Computed values

In4SiS4 in Cc, No. 9 by evGW0@r2SCAN → calculated smallest valence-to-conduction band gap at the same k-point 0.992 eV
HfZrSi2O8 in Pm, on the lattice of HfZrTi2O8 by PBEsol → hole effective mass (harmonic mean over directions) 1.822 m₀
Zr2Ti4GeAs2 in Amm2, No. 38, under biaxial strain of +2% in the (001) plane by PET-MAD-S 1.6 (machine-learned potential) → volume 18.1 Å³/atom
Zr4As3O in Cmmm by SOGGA → volume 17.7 Å³/atom
Co-Cu compound CoCu3 in Cmmm, No. 65 by HISS → net magnetic moment μ 0.47 μB/atom
Ir-Co-Ni compound IrCo4Ni in P3m1, No. 156 by LDA → volume 10.9 Å³/atom
InB2NSb2 in P3m1, No. 156 by r2SCAN → volume 17.6 Å³/atom
AlCoSe3 (aluminum cobalt selenide) in Cmc21, No. 36 by PBEsol+DMFT → maximum PM-phase persistent d-shell moment 0.170 μB, largest instantaneous d-shell magnetic moment 1.397 μB, quasiparticle mass enhancement 1.291
tetragonal calcium titanate, -2.25% uniaxial strain parallel to [001] by SCAN → volume 11.1 Å³/atom [expt.: unstrained CaTiO3 (I4/mcm): volume = 11.76 Å³/atom (298 K, diffraction)]
Zr2TaS5Te in Cm, No. 8, under biaxial strain of -1% in the (001) plane by HSE06+D3(BJ) → total energy per atom referenced to zero strain 1.959 meV atom⁻¹, mean in-plane stress (negative in compression) -1.431 GPa
ordered HgSe0.8Te0.2 in R3m, No. 160, under biaxial strain of +1.5% in the (0001) plane by HSE06 → calculated bandgap energy 0.00 eV
Mo-Mn-Al compound MoMn2Al5 in I4/mmm, No. 139, -1.5% uniaxial strain parallel to [100] by HSE06 (remark: doubtful) → volume 14.7 Å³/atom
Mg2PbCl6 (magnesium lead chloride) in P-31m, No. 162, under biaxial strain of +3% in the (0001) plane by r2SCAN → electron band mass 0.89 m₀
C2H6Se6 in P21/c, -0.5% uniaxial strain along [010] by rev-vdW-DF2 → calculated smallest valence-to-conduction band gap at the same k-point 0.718 eV
Ba4Ir4Ga2SiGe in I4mm, No. 107 by r2SCAN → volume 26.9 Å³/atom
Sc-Pt-Au-Al compound ScPtAuAl in F-43m, No. 216 by WC → DOS within ~0.2 eV of E_F 0.466 states/eV per atom, mean Fermi speed 7.164 10⁵ m/s